DFT-r2SCAN run on WTi2TaC4 (R3m) finished: theoretical Eg = 0.00 eV
HSE06+BSE run on Li₇TaO₆ (R3), -1.2% equibiaxial strain in (0001) finished: binding energy E_bind of the lowest momentum-direct exciton = 1.913 eV, energy of the first bright exciton = 4.322 eV, refractive index at 589 nm including excitonic effects = 2.000
MS1 run on CuPtF₆ (R-3), uniaxial strain ε = +2% along [0001] finished: magnetic moment = 0.12 μB per atom
PET-OMAD-S (machine-learned potential) run on Bi2O2Se (I4/mmm) finished: bulk modulus K = 84 GPa
DFT-HSE06 run on Pb₂HfZrO₆ (P1), under an applied pressure of 1.5 GPa (remark: without LO-TO splitting) finished: ω_max(Γ) = 788 1/cm
DFT-r2SCAN run on Fe₂PdPt (I-4m2) finished: density = 12.38 g cm⁻³, average nearest-neighbour interatomic distance = 2.658 angstrom, mean separation ⟨d⟩ between platinum and its 12 closest neighbors = 2.697 angstrom, mean separation ⟨d⟩ between palladium and its 12 closest neighbors = 2.697 angstrom
DFT-PBEsol run on Hf₅GaN₄ (I4/m), under an applied pressure of 6 GPa finished: density of states N(E) averaged over approximately EF ± 0.2 eV = 0.304 states/eV per atom
DFT-HSE06 run on Ba₂TaO₄ (I4/mmm), under an applied pressure of 2 GPa finished: density of states N(E) averaged over approximately EF ± 0.2 eV = 0.236 states/eV per atom
r²SCAN+rVV10 run on germanium monophosphide (P-3m1) (remark: doubtful) finished: volume = 21.7 Å3/atom [lab value: GeP (C2/m): volume 20.75 Å³/atom (90 K, diffraction)]
r²SCAN+D3(BJ) run on Al2SSe2 (I41md) finished: E_f = -1.04 eV atom⁻¹
DFT-HSE06 run on Mg₃Ir₂PtIn₃ (P-62m) finished: theoretical Eg = 0.00 eV
SevenNet-l3i5 (machine-learned potential) run on MgZn4Se2Te3 (I-4m2), -1.2% uniaxial strain along [001] finished: energy relative to the unstrained structure = 0.341 meV atom⁻¹, uniaxial stress (tension positive) = -0.318 GPa